DFT results

* Ga5Al3TeSe7 [P3m1], -2.25% biaxial strain in the (0001) plane, other dimensions held: rVV10 calculated band gap 0.29 eV
* SrSiN$_2$ [I$\bar{4}$2d, No. 122]: WC calculated band gap 3.39 eV; vs experiment: SrSiN2 (P21/c): optical gap 4.2 eV (roughly, at an unstated temperature)
* Rb$_2$TaNbO$_6$ (rubidium tantalum niobium oxide) [Imm2, No. 44]: HISS calculated band gap 4.42 eV
* B3P2Bi [P3m1], on the lattice of B3P2Sb: HISS calculated band gap 0.00 eV
* B$_2$NP [P3m1, No. 156], biaxially strained by +2% in the (10$\bar{1}$0) plane: HSE06 calculated band gap 1.03 eV
* KF$_2$ (potassium fluoride) [R$\bar{3}$m, No. 166]: LDA calculated band gap 1.68 eV
* BN [P-6m2]: DD-PBE0 calculated band gap 6.47 eV; vs experiment: optical gap 6.04 eV (deep-UV cryogenic micro-photoluminescence of the exciton)
* SrCdBiF (strontium cadmium bismuth fluoride) [P4/nmm, No. 129]: HSE06 calculated band gap 0.91 eV